Formula  Symmetry  Case  experiment  Functional  Remark  Volume [Å3/atom]
InSnO₄  #119  -  -  r2SCAN  -  14
HgCdZn₃SeTe₄  #6  +1.5% uniaxial strain along [010]  -  Stillinger-Weber (force field)  -  29
α-NbO₂  #88  -0.5% biaxial strain in the (001) plane  unstrained NbO2 (I41/a): volume = 11.72 Å³/atom (diffraction)  PBEsol  -  12
WTa₂Ge₂  #127  -1.5% biaxial strain in the (001) plane  -  r2SCAN  -  16
In₃GaP₃Bi  #8  -  -  PET-OMAD-S (machine-learned potential)  -  26
C₁₈H₁₀Cl₂N₂O₄  #14  -  volume = 10.73 Å³/atom (305 K, diffraction)  SCAN+rVV10  -  10
Al₃Fe₅  #229  +1% biaxial strain in the (001) plane  -  r2SCAN  doubtful  12
Rb2SeI6  Fm-3m  -  -  PBEsol  -  40